DFT results

As measured, ZnGeP2 (I-42d) has a highest zone-centre phonon of 399 cm⁻¹ (optical phonon spectroscopy). At the DFT (LDA) level, chalcopyrite zinc germanium phosphide (remark: without LO-TO splitting) shows a highest zone-center phonon frequency of 393 cm-1.
At the r²SCAN+rVV10 level, Mo2TiTe6 in C2/m (remark: without LO-TO splitting) shows a highest zone-center phonon frequency of 275 cm-1.
According to DFT-r2SCAN, RbZn2BO3Cl2 in R32 (at 3 GPa) (remark: without LO-TO splitting) has a highest zone-center phonon frequency of 1287 cm-1.
At the HISS level, Ba3La in P-6m2 (remark: without LO-TO splitting) shows a highest zone-center phonon frequency of 87 cm-1.
At the DFT-r2SCAN level, WFeIrRh in I-4m2 (remark: without LO-TO splitting) shows a highest zone-center phonon frequency of 244 cm-1.
According to DFT-PBEsol, NbGaF6 in R-3 (remark: without LO-TO splitting) has a highest zone-center phonon frequency of 657 cm-1.
At the DFT-PBEsol level, ZrAuIn in F-43m (remark: without LO-TO splitting) shows a highest zone-center phonon frequency of 177 cm-1.
According to vdW-DF2, gallium tantalate in Cmmm (remark: without LO-TO splitting) has a highest zone-center phonon frequency of 770 cm-1.
At the DFT-HSE06 level, HfPtZn2 in Fm-3m (remark: without LO-TO splitting) shows a highest zone-center phonon frequency of 211 cm-1.
At the PET-OMat-S (machine-learned potential) level, Y2CoGa3 in Cm (remark: without LO-TO splitting) shows a highest zone-center phonon frequency of 217 cm-1.
According to PBE0-1/3, β-cristobalite aluminum phosphate (remark: without LO-TO splitting) has a highest zone-center phonon frequency of 1224 cm-1.
At the DFT-r2SCAN level, NbPt2 in P6/mmm (at 12 GPa) (remark: without LO-TO splitting) shows a highest zone-center phonon frequency of 204 cm-1.